Computed values

We ran DFT (PBEsol) on PdZr4Si4 in C2/m and found that its energy of formation is -1.03 eV/atom.
Experiment gives C36H32O4 (P-1) a = 8.496, b = 9.22, c = 10.151 Å (single crystal, 293 K, single-crystal X-ray diffraction, on the paper's own axes). We ran rVV10 on C36H32O4 in P-1 (at 2 GPa) and found that its lattice constant a is 7.972 Å, its lattice constant b is 8.660 Å, its lattice constant c is 9.772 Å, its density is 1.484 g/cm³, its mean distance to the nearest neighbour is 1.152 Å and its shortest distance from H to its first shell of neighbours is 1.085 Å.
We ran DFT-LDA on SnAgLiN2 in P-4m2 and found that its volume is 13.5 Å³/atom.
We ran DFT (PBEsol) on In3PAs2 in P4/mmm (remark: doubtful: the cell's symmetry or starting geometry may have kept it from a lower structure) and found that its lowest optical phonon at the zone centre (negative if imaginary) is -136.7 cm⁻¹.
When LaMnRuP2 in F222 is calculated with vdW-DF-C09 (remark: doubtful: it includes the strain energy of another functional's geometry), the energy relative to the I-4m2 order is -22.59 meV/atom.
When CuAsN2 in I-42d is calculated with vdW-DF2, the elastic constant C44 is 72.30 GPa, the Poisson's ratio (Hill average) is 0.288, the longitudinal speed of sound in a polycrystal is 5.810 km/s, the transverse speed of sound in a polycrystal is 3.170 km/s and the elastic Debye temperature is 452.4 K.
We ran DFT (PBEsol) on Sc2MgGeN4 in I-42m and found that its volume is 13.1 Å³/atom.
We ran HSE06 hybrid DFT on TiZnNa2Te4 in I-4 and found that its mean electron mass is 0.64 m_e.
When RhMnCl6 in C2 (spins up-up-down) is calculated with HSE06 hybrid DFT, the net moment is 0.17 μB/atom.
We ran HSE06+BSE on elpasolite YbNaCs2Cl6 (+2.4% biaxial strain in the (001) plane) and found that its binding energy of the lowest direct exciton is 1.540 eV, its energy of the lowest bright exciton is 5.542 eV and its refractive index at 589 nm with excitons is 1.801.
When Co2Fe2Mn3 in Fmmm is calculated with WC, the density of states within about 0.2 eV of the Fermi level is 1.491 states/eV per atom, the spin polarisation near the Fermi level is 10.93 % and the largest spin moment on one atom is 2.701 μB.
When NiWSe4 in P2/c (+1.5% uniaxial strain along [100], other dimensions held) is calculated with r2SCAN meta-GGA, the mean distance to the nearest neighbour is 2.433 Å, the shortest distance from Ni to its first shell of neighbours is 2.414 Å and the longest distance from Ni to its first shell of neighbours is 2.456 Å.
We ran DFT (PBEsol) on CdGa4As4Se in Cm (on the lattice of CdGa4P4Se) (remark: doubtful: it relaxed to a cell whose proportions differ from the given one's by over 8%) and found that its mean electron mass is 0.06 m_e.
We ran optPBE-vdW on InWBa2O6 in Fm-3m and found that its Poisson's ratio (Hill average) is 0.290, its longitudinal speed of sound in a polycrystal is 5.586 km/s, its transverse speed of sound in a polycrystal is 3.039 km/s and its elastic Debye temperature is 413.3 K.
When CsKPdSi2 in P3m1 (on the lattice of CsRbPdSi2) is calculated with r2SCAN meta-GGA, the shear modulus (Hill average) is 7.94 GPa, the Young's modulus (Hill average) is 20.64 GPa, the elastic constant C11 is 16.36 GPa, the elastic constant C12 is 6.96 GPa and the elastic constant C13 is 2.39 GPa.
When LuKO2 in P63/mmc (at 20 GPa) is calculated with AM05, the volume is 12.9 Å³/atom.
When infinite-layer NiGdO2 (at 4 GPa) is calculated with TASK, the density of states within about 0.2 eV of the Fermi level is 0.124 states/eV per atom, the spin polarisation near the Fermi level is 51.48 % and the largest spin moment on one atom is 6.758 μB.
When VTiO4 in I41md is calculated with DFT (PBEsol), the density of states within about 0.4 eV of the Fermi level is 0.337 states/eV per atom, the spin polarisation near the Fermi level is 80.18 % and the largest spin moment on one atom is 0.944 μB.
We ran HSE06 hybrid DFT on Pb5SnSeTe5 in Cm and found that its calculated smallest direct gap is 0.978 eV.
When HF in Fm-3m (at 1.5 GPa) is calculated with rev-vdW-DF2, the volume is 5.2 Å³/atom.
We ran HSE03 on W5Nb4 in I4/mmm and found that its calculated band gap is 0.00 eV.
We ran PET-OMAD-S (machine-learned potential) on AgCsO in I4/mmm and found that its bulk modulus is 26 GPa.
When GaBr2I in C2/m (at 6 GPa) is calculated with r2SCAN+D3(BJ) (remark: doubtful), the hole mass (harmonic mean over directions) is 1.054 m_e.
We ran LAK on Sr3MgFe2O9 in P-3m1 (-3% biaxial strain in the (0001) plane) and found that its net moment is 0.00 μB/atom.